formula, space group, system, theory, remark, result, measured
CoNi₂Cu, "P2/m, monoclinic", -2.4% biaxial strain in the (010) plane, MACE-MPA-0 (machine-learned potential), -, volume 10.9 Å³ per atom, -
TaTi₃Si₄, "Pmmm, orthorhombic", -2.4% biaxial strain in the (100) plane, LDA, -, "density of states within about 0.2 eV of the Fermi level 0.594 states/eV per atom; energy relative to the unstrained cell 11.76 meV/atom; mean in-plane stress, positive in tension -5.376 GPa", -
lanthanum sesquicarbide (La₂C₃), "I-43d, cubic", -, r2SCAN, -, density of states within about 0.4 eV of the Fermi level 0.621 states/eV per atom, -
SnSi7Ge8, Cm, -2.4% biaxial strain in the (100) plane, PBE, -, "mean in-plane stress, positive in tension -4.527 GPa", -
GeSSe, "P3m1, trigonal", -, PBE+D3(BJ), -, volume 20.8 Å³ per atom, -
FeMgO₂, "C2/m, monoclinic", -, PBEsol, not the ground state, net magnetic moment 0.00 μB per atom, -
zinc-blende beryllium oxide, -, +1.6% biaxial strain in the (111) plane, PBE, -, volume 7.2 Å³ per atom, unstrained BeO (P63mc): volume 6.90 Å³/atom (diffraction)
Pb₃ZrO₅, "I4/mcm, tetragonal", at 3 GPa, PBEsol, -, calculated smallest direct gap 1.531 eV, -
zinc-blende ZnSe, -, -1.5% biaxial strain in the (110) plane, PBEsol, -, density 5.448 g/cm³; mean distance to the nearest neighbour 2.421 Å; shortest distance from Se to its first shell of neighbours 2.421 Å; longest distance from Se to its first shell of neighbours 2.433 Å; strain normal to the (110) plane 1.211 %, unstrained ZnSe (F-43m): density 5.26 g/cm³ (theoretical density)
bismuth telluride (Bi₂Te₃), -, "nanosheet, +1% biaxial strain in its plane", HSE06@PBE, -, calculated band gap 1.26 eV, -
Cd₂SnZnO₄, "Pm, monoclinic", -, r2SCAN+D3(BJ), -, lattice constant a 5.810 Å; lattice constant b 3.420 Å; lattice constant c 5.912 Å; density 6.694 g/cm³; mean distance to the nearest neighbour 2.048 Å; β of the conventional cell 92.97 °, -
ZrNb₅CN₅, "P3m1, trigonal", +3% uniaxial strain along [11-20], PBE, -, density of states within about 0.4 eV of the Fermi level 0.299 states/eV per atom, -
Sr₂SnRuO₆, "P4/mmm, tetragonal", -, r2SCAN, -, net magnetic moment 0.21 μB per atom, -
ThGeSe, "I4/mmm, tetragonal", -, AM05, -, volume 23.3 Å³ per atom, -
InGaPSb, "R3m, rhombohedral", -1% biaxial strain in the (0001) plane, r2SCAN+D3(BJ)-ATM, -, "energy relative to the unstrained cell 2.238 meV/atom; mean in-plane stress, positive in tension -1.323 GPa", -
CdHgBr₄, "C2/m, monoclinic", on the lattice of CdHgCl4, PBE+D3(BJ), doubtful, hole mass (harmonic mean over directions) 0.750 m_e, -
TaWCN, "Cm, monoclinic", +3% uniaxial strain along [010], PBEsol, -, lattice constant a 7.559 Å; lattice constant b 3.008 Å; lattice constant c 5.013 Å; density 15.16 g/cm³; mean distance to the nearest neighbour 2.181 Å; shortest distance from W to its first shell of neighbours 2.194 Å, -
Mg₃IrFeO₆, "R-3c, rhombohedral", -, PBE+U, -, lattice constant a 8.567 Å; lattice constant c 11.13 Å, -
ZrTiN₂I₂, "Pmm2, orthorhombic", -, PET-OMAD-S+D3(BJ) (machine-learned potential), -, shear modulus (Hill average) 36.40 GPa; Young's modulus (Hill average) 89.98 GPa, -
sodium perrhenate (NaReO₄), "I4₁/a, tetragonal", on the lattice of AgReO4, PBE, -, bulk modulus 22 GPa, -
MoFe₂B₄, "Immm, orthorhombic", -, LAK, "doubtful: the run may have ended in a false, metastable or unconverged electronic or spin state", density of states within about 0.2 eV of the Fermi level 0.515 states/eV per atom; spin polarisation near the Fermi level -13.78 %; largest spin moment on one atom 1.905 μB, -
lithium orthovanadate (Li₃VO₄), "Pmn2₁, orthorhombic", "+1.6% uniaxial strain along [010], other dimensions held", r2SCANh, -, calculated band gap 5.15 eV, "unstrained Li3VO4 (Pmn21): optical gap 3.87 eV (single crystal, UV-visible transmission edge)"
TiVSnS₆, -, nanosheet, PBEsol, -, density of states within about 0.2 eV of the Fermi level 0.452 states/eV per atom, -
MoReS₄, "Cm, monoclinic", +2.4% uniaxial strain along [010], LDA, -, density of states within about 0.2 eV of the Fermi level 0.501 states/eV per atom, -